Computed values

1. bcc Mo: PBE+D3 magnetization M 0.00 μB per atom
2. Fe4P12Pr (space group Im-3, No. 204): revTPSS mean atomic volume 13.7 Å^3/atom; vs experimental value: volume = 14.03 Å³/atom (diffraction)